Compound	Symmetry	Case	Theory	Remark	Result	observed
Ge7Si	Amm2	-	GGA-PBE	-	longest distance from Si to its first shell of neighbours 2.461 Å	-
Hf2IrSi4Ti	No. 6	-2.25% uniaxial deformation along [010], cell otherwise fixed	r²SCAN	-	mean distance to the nearest neighbour 2.481 Å; shortest distance from Ti to its first shell of neighbours 2.586 Å; longest distance from Ti to its first shell of neighbours 2.817 Å	-
O6ThTi2	No. 15	-	BLYP	-	computed band gap 3.23 eV	-
AgAl	No. 166	-	GGA-PBE	-	density of states within about 0.2 eV of the Fermi level 0.322 states/eV per atom; mean Fermi velocity 10.04 10⁵ m/s	-
ordered Ga0.5Al0.5Sb	No. 8	strained +4.5% in shear between [100] and [010]	HSE06@PBE	-	computed band gap 0.92 eV	-
CrAlBr6	-	sheet, on the lattice of CrFeBr6	GGA-PBEsol	-	electron affinity 4.65 eV	-
MoN2Ta	No. 156	[0001] axis strained uniaxially by +0.5%	r²SCAN	-	density of states within about 0.2 eV of the Fermi level 0.312 states/eV per atom	-
O3PbZr	No. 38	strained +3.38% in shear between [001] and [010]	GGA-PBE	-	energy relative to the unstrained cell 1.422 meV/atom; shear stress 0.898 GPa	-
InGa3As3Sb	Cm	+1.5% uniaxial strain along [001]	GGA-PBEsol	-	energy relative to the unstrained cell 1.502 meV/atom; uniaxial stress, positive in tension 1.319 GPa	-
Ag3Cu3Sn2	No. 6	-	GGA-PBEsol	-	formation energy 0.01 eV per atom	-
FeCoPtNi5	P4/mmm	+2.4% uniaxial strain along [110], other dimensions held	GGA-PBE	-	density of states within about 0.2 eV of the Fermi level 1.215 states/eV per atom; spin polarisation near the Fermi level -69.81 %; largest spin moment on one atom 2.904 μB; energy relative to the unstrained cell 6.624 meV/atom; uniaxial stress, positive in tension 7.440 GPa	-
O2Ti	No. 180	-	GGA-PBE	doubtful	formation energy -3.02 eV per atom	O2Ti (rutile, P42/mnm): formation enthalpy -944 kJ/mol (298.15 K)
OZn	-	-	PET-OMat-S (machine-learned potential)	-	elastic constant C44 41.28 GPa; Poisson's ratio (Hill average) 0.342; longitudinal speed of sound in a polycrystal 5.778 km/s; transverse speed of sound in a polycrystal 2.829 km/s; elastic Debye temperature 408.6 K	C44 44.3 GPa (wurtzite), Poisson's ratio 0.34, longitudinal speed of sound 6400 m/s (hexagonal, point group 6mm, single crystal, extensional mode), transverse speed of sound 2.833 km/s (wurtzite, single crystal, 293 K, Hill average from single-crystal constants, ultrasonic pulse), Debye temperature 414 K (calorimetric, T→0 limit from published cryogenic heat capacities)
A15 AuZr3	-	-	SevenNet-0 (machine-learned potential)	without LO-TO splitting	highest zone-center phonon frequency 148 cm⁻¹	-
AsCuSe2	No. 160	-	PET-OMAD-S (machine-learned potential)	-	volume 23.3 Å³ per atom	-
S4SnZr	-	two-dimensional structure	LDA	-	ionization potential 6.75 eV	-
LiAgH2	R-3m	-	GGA-PBEsol	without LO-TO splitting	highest zone-center phonon frequency 947 cm⁻¹	-
Hf2Si8Ti3W3	No. 25	-	PET-OMat-S (machine-learned potential)	-	volume 15.7 Å³ per atom	-
BiLiO3	No. 167	-1% (0001) biaxial strain	GGA-PBEsol	-	energy relative to the unstrained cell 1.804 meV/atom; mean in-plane stress, positive in tension -2.151 GPa	-
Mo2STe3	P-3m1	-0.75% biaxial strain in the (0001) plane	rev-vdW-DF2	-	computed band gap 0.00 eV	-
brownmillerite Ba2In2O5	-	+2% uniaxial deformation along [100], cell otherwise fixed	HSE06@PBE	-	computed band gap 2.18 eV	Ba2In2O5 (Ima2): optical gap 2.94 eV (at an unstated temperature, by diffuse reflectance spectroscopy, on a polycrystal)
Ga6SbBi5	Pmm2	+1.6% uniaxial strain along [100]	GGA-PBEsol	-	computed band gap 0.00 eV	-
TaWCu6	P4/mmm	-	GGA-PBEsol	-	density of states within about 0.2 eV of the Fermi level 0.569 states/eV per atom	-
MoSe2Te2Ti	No. 156	-	r²SCAN+D3(BJ)	-	formation energy -0.71 eV per atom	-